Task: estimate the SevenNet-0 (machine-learned potential) result for tetragonal Cs4CuO2RbTe (P4/mmm, #123).
Answer: wavenumber of the lowest-lying optical phonon at the Brillouin zone centre (negative if imaginary) 29.84 cm⁻¹

Task: estimate the r²SCAN result for LiBeP (P63/mmc).
Answer: heat of formation -0.07 eV/atom

Q: What does PET-OMat-S (machine-learned potential) give for cubic Ni7Rh (Fm-3m, #225)?
A: The heat of formation is 0.02 eV/atom.

Q: What does r2SCAN+D3(BJ) give for monoclinic LiTaF6 (lithium hexafluorotantalate) (C2/m, #12)?
A: The low-frequency dielectric constant is 5.8.

Q: What does PET-MAD-S 1.6 (machine-learned potential) give for monoclinic SSeTl (P2_1/c, #14)?
A: The wavenumber of the lowest-lying optical phonon at the Brillouin zone centre (negative if imaginary) is 28.98 cm⁻¹.

Q: What does GGA-PBEsol give for Ba2AuIn3 (Cm) (-1.5% biaxial strain in the (001) plane)?
A: The wavenumber of the lowest-lying optical phonon at the Brillouin zone centre (negative if imaginary) is 43.59 cm⁻¹.

Q: What does BEEF-vdW give for 2H-NbS2 (P63/mmc)?
A: The cell volume per atom is 20.9 Å^3/atom.

Q: What does WC give for tetragonal AgCaCdLa (P4mm, #99)?
A: The density of electronic states g(E) within roughly 0.2 eV on either side of the Fermi level is 0.807 states/eV per atom and the mean magnitude of the group velocity on the Fermi surface is 3.540 10⁵ m/s.

Q: What does HSE06+BSE give for rhombohedral Al2B3N5 (R3m, #160) (under biaxial strain of -0.75% in the (0001) plane)?
A: The refractive index at λ = 589 nm from the Bethe–Salpeter equation is 2.142.

Task: estimate the r²SCAN result for tetragonal ordered Sc0.75In0.25N (P4/mmm, #123) (+1% strain applied along the [001] axis).
Answer: calculated band-gap energy 0.73 eV

Q: What does GGA-PBEsol give for cubic AgAuInY (F-43m, #216)?
A: The bulk resistivity at room temperature is 21.5 μΩ cm.

Task: estimate the HSE result for tetragonal CrLi8 (I4/mmm, #139).
Answer: density of electronic states g(E) within roughly 0.2 eV on either side of the Fermi level 0.294 states/eV per atom, spin polarization P close to the Fermi level -13.22 % and maximum atom-resolved spin moment 4.533 μ_B

Task: estimate the rMS-RPBEl result for cubic Ir3Mn (Pm-3m, #221).
Answer: calculated band-gap energy 0.00 eV

Task: estimate the HSE result for hcp gold (+1% strain applied along the [11-20] axis) (remark: doubtful: the k-mesh, or the interpolation on it, may be too coarse).
Answer: E_strain -0.866 meV/atom and axial stress under uniaxial loading (tensile positive) -0.044 GPa

Task: estimate the PET-OMat-S (machine-learned potential) result for hexagonal CePPd (P6_3/mmc, #194).
Answer: heat of formation -1.21 eV/atom

Q: What does r²SCAN give for lithium niobate-type magnesium titanate (+1% strain applied along the [11-20] axis)?
A: The lattice parameter along the a axis is 5.070 Å, the length of lattice vector c is 13.71 Å, the volumetric mass density is 3.899 g/cm^3, the nearest-neighbor distance averaged over all atoms is 1.889 Å, the shortest Mg nearest-neighbour distance is 2.046 Å and the longest Mg bond length in the first coordination shell is 2.151 Å.
Measurements on MgTiO3 (LiNbO3-type, R3c) find a = 5.077, c = 13.716 Å (quenched from 21 GPa and 1600 °C, measured at ambient pressure, powder X-ray diffraction). Measurements on unstrained MgTiO3 (hexagonal, R-3) find a density of 3.85 g/cm³ (298 K).

Task: estimate the HSE result for tetragonal ordered ZrCuGe0.5Si0.5Sb (P-4m2, #115) (at the lattice parameters of Zr2Cu2GeSiAs2).
Answer: calculated band-gap energy 0.00 eV

Q: What does GGA-PBEsol give for hexagonal HgO (mercuric oxide) (P6_3mc, #186) (remark: without LO-TO splitting)?
A: The maximum zone-center phonon frequency (no LO-TO splitting) is 283 cm⁻¹.

Q: What does r²SCAN give for RhAl (P4/mmm)?
A: The heat of formation is -1.17 eV/atom.
In the lab, RhAl (Pm-3m) shows a formation enthalpy of -212.7 kJ/mol (powder, direct synthesis calorimetry).

Task: estimate the r²SCAN result for Zn2STe (P3m1) (+1% uniaxial strain along [11-20]).
Answer: E_strain 0.566 meV/atom and axial stress under uniaxial loading (tensile positive) 0.751 GPa

Task: estimate the GGA-PBEsol result for tetragonal LaSiZn3 (P4mm, #99).
Answer: bulk elastic modulus 87 GPa

Q: What does GGA-PBEsol give for BaCa2Ta2O8 (R3m)?
A: The cell volume per atom is 15.4 Å^3/atom.

Task: estimate the rev-vdW-DF2 result for Ag4Zn2InGa (Cmmm) (remark: doubtful: it includes the strain energy of another functional's geometry).
Answer: enthalpy of mixing ΔH_mix from the I4/mmm end members Ag2ZnIn and Ag2ZnGa 4.953 meV/atom

Q: What does BLYP give for orthorhombic IrRu3 (Pmm2, #25)?
A: The heat of formation is -0.04 eV/atom.